Calculations on rhombohedral Zr2Ta3W (R-3m, No. 166) with r²SCAN yield a G of 45 GPa and an E of 124 GPa.
Calculations on monoclinic Ba4CuInBi4 (P21/c, No. 14) with r²SCAN yield a total magnetic moment per atom of 0.00 μ_B/atom.
Calculations on rhombohedral SrCo2GeO6 (R-3c, No. 167) with r2SCAN+U yield a mean atomic volume of 12.2 Å3/atom.
With r2SCAN with spin-orbit coupling, self-consistent, we obtain for tetragonal Mn2PbAs2 (I4/mmm, No. 139) a self-consistent r2SCAN magnetocrystalline anisotropy constant K of -1.26 MJ/m³ and a magnetocrystalline anisotropy energy (MAE) per magnetic atom from self-consistent r²SCAN calculations of -0.426 meV.
Calculations on a (110)-oriented surface of tetragonal CaF2 (P42/mnm, No. 136) with r²SCAN yield an E_surf of 0.55 J/m2. When CaF2 (Fm-3m) is measured, the surface energy is 0.45 J/m² (experimental).
Calculations on triclinic BaLaSbO5 (P-1, No. 2) with r²SCAN yield a calculated band gap Eg of 3.90 eV.
With r²SCAN, we obtain for NbMo3N4 (P63mc) a total magnetic moment per atom of 0.00 μ_B/atom.
Calculations on monoclinic ZrWTe4 (Cm, No. 8) with r2SCAN+rVV10 yield a total magnetic moment per atom of 0.00 μ_B/atom.
With r²SCAN, we obtain for hexagonal VWC2 (P63/mmc, No. 194) (NM calculation) a G of 195 GPa and an E of 494 GPa.
Calculations on hexagonal MgFe2Ni3Sb3 (P63mc, No. 186) with r2SCAN+DMFT at 600 K with a fixed double counting, paramagnetic yield a DMFT gap in the paramagnetic phase of 0.0 eV, a maximum DMFT instantaneous local moment √⟨m_z²⟩ of 2.85 Bohr magnetons and a largest long-lived local moment along one axis in paramagnetic DMFT of 2.71 Bohr magnetons.
Calculations on tetragonal Ag22Cd17S8 (P-4m2, No. 115) with r2SCAN+rVV10 yield a total magnetic moment per atom of 0.00 μ_B/atom.
With r2SCAN+D4, we obtain for Bi2ZnTiO6 (P1) an energy above the convex hull of competing phases of 100 meV atom⁻¹.
Calculations on rhombohedral NiSc3O6 (R-3, No. 148) with HSE (remark: the magnetic order is undecided) yield a maximum on-site magnetic moment of 1.71 Bohr magnetons, a μ_0M_s of 0.00 T and an energy gain of the FM state over the most stable alternative spin configuration of 0.0 meV per magnetic atom.
Calculations on orthorhombic Ag2TaSbO6 (Imm2, No. 44) with the RPA on the volume (on r2SCAN's orbitals) yield a V0 (RPA) of 13.82 Å3/atom.
Calculations on cubic K2Sn2Se3 (P213, No. 198) with rev-vdW-DF2 yield a mean atomic volume of 30.9 Å3/atom.
Calculations on delafossite AgCrO2 (R-3m) with r2SCAN+U yield a mean atomic volume of 12.0 Å3/atom. In the lab, it shows a volume of 11.90 Å³/atom (diffraction).
Calculations on rhombohedral Ba13Se9S3 (R3, No. 146) with r2SCANh yield a weight loss as selenium in the first decomposition step of 27.4 %.
With r2SCAN+rVV10, we obtain for monoclinic La2FeTe4 (C2, No. 5) a density ρ of 6.34 g cm⁻³, an energy above the convex hull of competing phases of 172 meV atom⁻¹ and a cohesive energy of the solid of 4.58 eV atom⁻¹.
Calculations on hexagonal MoCr3H4 (P63/mmc, No. 194) with r²SCAN yield an enthalpy of formation of 0.09 eV atom⁻¹.
Calculations on Sc2ZrAl (P4/mmm) with r²SCAN yield an enthalpy of formation of -0.25 eV atom⁻¹.
Calculations on Cu2Zr2O5 (P-1) with r²SCAN yield a calculated band gap Eg of 0.82 eV.
With r²SCAN, we obtain for tetragonal Ni2Hf3Si2O4 (I4/mmm, No. 139) a G of 79 GPa and an E of 210 GPa.
Calculations on Cd2SnSiP4 (I-4) with r²SCAN yield an enthalpy of formation of -0.23 eV atom⁻¹.
Calculations on rhombohedral VMoO3 (R3c, No. 161) with r2SCAN+U yield a density ρ of 5.85 g cm⁻³ and an energy above the convex hull of competing phases of 18 meV atom⁻¹.